First-principles data

Formula  Symmetry  System  observed  Theory  Remark  Volume [Å³/atom]
Ti4CoGa3  Pmm2  -  -  PBEsol  -  15
Ta2AuNiCu2In2  P-4m2  -  -  SevenNet-l3i5 (machine-learned potential)  doubtful: it relaxed to a cell whose proportions differ from the given one's by over 8%  16
AlCo<sub>5</sub>  P-62m, hexagonal  -2% biaxial strain in the (0001) plane  -  PBEsol  -  10
GaZn<sub>2</sub>Sc  Cmcm, orthorhombic  -  -  PET-OMat-S (machine-learned potential)  -  17
V3Ni  Pm-3n  -2% uniaxial strain along [111]  -  MEAM (force field)  -  13
CsKMg2BiSb  Aem2  -  -  PBEsol  -  35
WMnRaO<sub>6</sub>  P312, trigonal  at 6 GPa  -  HSE06  -  14
MgFePd6  P4/mmm  +1% biaxial strain in the (001) plane  -  PBEsol  -  14
Al<sub>2</sub>Ga<sub>3</sub>P<sub>4</sub>Sb  Imm2, orthorhombic  +3% biaxial strain in the (001) plane  -  GFN1-xTB (tight binding)  -  23
C<sub>7</sub>H<sub>7</sub>ClO<sub>4</sub>  P-1, triclinic  -  volume 10.36 Å³/atom (120 K, diffraction)  rVV10  -  10
Cd3HgSeS3  Ima2  -  -  HSE06  -  27
TaTi<sub>4</sub>C<sub>5</sub>  I4/m, tetragonal  at 5 GPa  -  PBEsol  -  10
Cd2Zn4S2TeSe3  Cm  -  -  r²SCAN  -  25
LiH<sub>3</sub>O<sub>2</sub>  C2/m, monoclinic  +1.5% biaxial strain in the (001) plane  unstrained LiH3O2 (C2/m): volume 7.59 Å³/atom (diffraction)  LDA  -  7
ordered InSb<sub>0.2</sub>As<sub>0.8</sub>  I4/mmm, tetragonal  -  -  r²SCAN  -  24
Ag  -  -0.75% biaxial strain in the (111) plane  unstrained Ag (Fm-3m): volume 17.06 Å³/atom (diffraction)  MS-PBEl  doubtful: the k-mesh, or the interpolation on it, may be too coarse  17
Nb3Ir  Pm-3n  -  volume 16.89 Å³/atom (diffraction)  rMS-RPBEl  -  17
Ba4IrSe6  R-3c  -  -  PBEsol  -  29
C<sub>18</sub>H<sub>4</sub>F<sub>4</sub>N<sub>4</sub>S<sub>4</sub>  P-1, triclinic  -  volume 12.15 Å³/atom (93 K, diffraction)  r2SCAN+D3(BJ)  -  12
HgPb<sub>3</sub>S<sub>4</sub>  P-43m, cubic  -  -  LC-ωPBE  -  32
Ni<sub>13</sub>Pd<sub>2</sub>  P-1, triclinic  -  -  PBEsol  -  11
ordered Ga<sub>0.5</sub>In<sub>0.5</sub>S  R-3m, rhombohedral  -  -  PBEsol  -  20
AlIn<sub>5</sub>P<sub>5</sub>Sb  Pmm2, orthorhombic  -1% uniaxial strain along [100]  -  MACE-MPA-0 (machine-learned potential)  -  27
Pd3Se4  Fd-3m  -  -  HSE06  -  21
C<sub>4</sub>H<sub>3</sub>Cl<sub>2</sub>NS  P2<sub>1</sub>/c, monoclinic  -  volume 15.05 Å³/atom (293 K, diffraction)  rVV10  -  14
Al<sub>4</sub>In<sub>2</sub>N<sub>5</sub>As  P3m1, trigonal  -  -  MACE-MPA-0 (machine-learned potential)  -  14
MgCu<sub>2</sub>Cl<sub>4</sub>  Aem2, orthorhombic  at 1 GPa  -  PET-MAD-S 1.6 (machine-learned potential)  -  21
Ga<sub>5</sub>InFe<sub>2</sub>Y<sub>8</sub>  I4/mmm, tetragonal  -  -  PBEsol  -  22
CdCs<sub>2</sub>Si  Cmcm, orthorhombic  -  -  PBEsol  -  39
Pt<sub>3</sub>Nb  I4/mmm, tetragonal  -  Pt3Nb (P21/m): volume 15.35 Å³/atom (diffraction)  SOGGA  -  15
HgPb<sub>3</sub>STe<sub>3</sub>  R3m, rhombohedral  -  -  PBEsol  -  30
Hg<sub>2</sub>Cs<sub>2</sub>Br<sub>2</sub>I<sub>3</sub>Cl  Pm, monoclinic  -0.8% uniaxial strain along [001]  -  SevenNet-0 (machine-learned potential)  doubtful: it relaxed to a cell whose proportions differ from the given one's by over 8%  50